DFT results

Q: What does r²SCAN+D4 give for rhombohedral TaTe2 [No. 160]?
A: The formation enthalpy is -0.41 eV per atom.

Task: estimate the r2SCAN result for monoclinic CuPd7S8 [No. 10].
Answer: formation enthalpy -0.43 eV per atom

Task: estimate the r²SCAN+rVV10 result for cubic Mg27Te16Se7S4 [No. 216].
Answer: formation enthalpy -1.19 eV per atom

Q: What does r2SCAN give for monoclinic Nb10O23 [No. 12]?
A: The formation enthalpy is -2.84 eV per atom.

Task: estimate the r2SCAN result for tetragonal Ti4CuAu3 [No. 129].
Answer: formation enthalpy -0.39 eV per atom

Q: What does r²SCAN+rVV10 give for triclinic In8SiAs7HS31 [No. 1] (no spin)?
A: The formation enthalpy is -0.32 eV per atom.

Q: What does r2SCAN give for AgTl2Pb2 [P4bm] (no spin)?
A: The formation enthalpy is 0.06 eV per atom.

Q: What does r²SCAN+rVV10 give for orthorhombic LaTe3 [No. 63]?
A: The formation enthalpy is -1.25 eV per atom.

Task: estimate the HSE06+D3 result for rhombohedral ScGaAl2S6 [No. 160].
Answer: formation enthalpy -1.35 eV per atom

Q: What does r2SCAN give for cubic Ba4RuZn [No. 216] (no spin)?
A: The formation enthalpy is 0.14 eV per atom.

Q: What does r2SCAN give for ZrGeO3 [P21/c]?
A: The formation enthalpy is -2.74 eV per atom.

Task: estimate the r2SCAN result for tetragonal Pd2Si [No. 139].
Answer: formation enthalpy -0.62 eV per atom
As measured, Pd2Si (P-62m) has a formation enthalpy of -240.2 kJ/mol.

Task: estimate the r²SCAN+U result for tetragonal ordered Zr0.5Ti0.5O2 [No. 88].
Answer: formation enthalpy -3.55 eV per atom
Experiment gives ZrTiO4 (orthorhombic alpha-PbO2 type, disordered, Pbcn) a formation enthalpy of -2015 kJ/mol (powder, 298 K, oxide-melt solution calorimetry with tabulated oxide enthalpies).

Q: What does r2SCAN give for triclinic Sr6CrTi5IrV11O48 [No. 1]?
A: The formation enthalpy is -2.84 eV per atom.

Task: estimate the r2SCAN result for cubic Hf6PdAu [No. 200].
Answer: formation enthalpy -0.27 eV per atom

Task: estimate the PBEsol result for Zr2Cd3 [R-3m].
Answer: formation enthalpy -0.05 eV per atom

Q: What does r²SCAN+U give for trigonal Cs3VMo2(SO4)6 [No. 147]?
A: The formation enthalpy is -1.91 eV per atom.

Task: estimate the r2SCAN result for tetragonal NdGaN2 [No. 122].
Answer: formation enthalpy -0.93 eV per atom

Task: estimate the r2SCAN result for hexagonal Zr2VAl3 [No. 194].
Answer: formation enthalpy -0.51 eV per atom

Q: What does HSE06 give for tetragonal LiBaTeF [No. 129]?
A: The formation enthalpy is -2.50 eV per atom.

Task: estimate the r2SCAN result for tetragonal CdGa39N40 [No. 82].
Answer: formation enthalpy -0.60 eV per atom

Q: What does r2SCAN give for full-Heusler Co2TiSn?
A: The formation enthalpy is -0.37 eV per atom.
When Co2TiSn (Fm-3m) is measured, the formation enthalpy is -154 kJ/mol (powder, 298 K, high-temperature direct synthesis calorimetry).

Task: estimate the r2SCAN result for orthorhombic CaTi4Sn3O12 [No. 59].
Answer: formation enthalpy -2.70 eV per atom

Task: estimate the r²SCAN+rVV10 result for cubic K2HgSe [No. 225].
Answer: formation enthalpy -0.93 eV per atom